Calculated properties

Crystal	Symmetry	measured	Method	Atomic volume [A^3/atom]
PtHf$_{2}$N$_{2}$I$_{4}$	C2/m	-	r2SCAN+D4	27.3
Tl2SnI4	Pbam	-	r2SCAN+rVV10	41.6
cubic VFeSb	-	-	PBEsol	15.6
Ba$_{2}$AuTl intermetallic	P4/mmm	-	r2SCAN	35.1
Sr$_{6}$Pd$_{3}$P$_{5}$ (strontium palladium phosphide)	Cm	-	r2SCAN	26.8
Mg$_{2}$BeC (magnesium beryllium carbide)	P6$_{3}$/mmc	-	r2SCAN	12.8
CsAuCl3	P4/mbm	CsAuCl3 (Fm-3m): volume 28.61 Å³/atom (diffraction)	r2SCAN+rVV10	28.7
Ba2ThSnO6	R-3	-	r2SCAN	16.2
KPtSi (potassium platinum silicide)	P4/nmm	-	r2SCAN	24.3
Y$_{5}$Pt$_{3}$ intermetallic	Pnma	-	r2SCAN	24.7
cubic perovskite CaTiO$_{3}$	-	CaTiO3 (Pnma): volume 11.18 Å³/atom (298 K, diffraction)	HSE06	11.3
Ni$_{3}$CdZn$_{2}$ intermetallic	P4/mmm	-	r2SCAN	12.6
MoO$_{3}$·H$_{2}$O	Cmc2$_{1}$	-	r2SCAN+rVV10	10.2
YTe$_{2}$ (yttrium telluride)	P4/nmm	-	r2SCAN	29.4
PbGe$_{2}$Se$_{2}$S	Ama2	-	r2SCAN+rVV10	24.8
Zr2OsN2	I4/mmm	-	r2SCAN	12.6
SrBiCl (strontium bismuth chloride)	P4/nmm	-	r2SCAN+rVV10	30.1
KBaSb$_{2}$O$_{6}$	Fm$\bar{3}$m	-	r2SCAN	13.9
PdTl intermetallic	P6/mmm	-	PBEsol	21.1
ThOS	P4/nmm	volume 17.62 Å³/atom (100 K, diffraction)	r2SCAN	17.9
VO (vanadium oxide)	Pmmn	VO (Fm-3m): volume 8.74 Å³/atom (diffraction)	r2SCAN+rVV10	9.6
Li$_{3}$In$_{4}$Ge$_{4}$ (lithium indium germanide)	P$\bar{4}$3m	-	r2SCAN	22.4
V$_{3}$Ga$_{2}$Al$_{7}$ intermetallic	Fmmm	-	r2SCAN	14.4
NaSi$_{2}$P$_{3}$	Cmc2$_{1}$	-	r2SCAN+rVV10	20.7
Ba(ClO2)2	C2	-	r2SCAN	18.5
CsRuPt$_{3}$P$_{2}$ (cesium ruthenium platinum phosphide)	P4/nmm	-	r2SCAN	20.6
PtSnS (platinum tin sulfide)	R3	-	vdW-DF3-opt2	19.5
Cs$_{2}$AgCl$_{3}$ (cesium silver chloride)	Immm	Cs2AgCl3 (Pnma): volume 34.51 Å³/atom (diffraction)	r2SCAN+rVV10	34.7
CsHgTeF	Cmc2$_{1}$	-	r2SCAN+rVV10	32.0
Na$_{2}$CdSiSe$_{4}$	I$\bar{4}$2m	-	r2SCAN+rVV10	23.4
Hf(CN$_{2}$)$_{2}$	P2/m	-	r2SCAN+D4	15.3
CHAsO	Cmc2$_{1}$	-	optB86b-vdW	10.2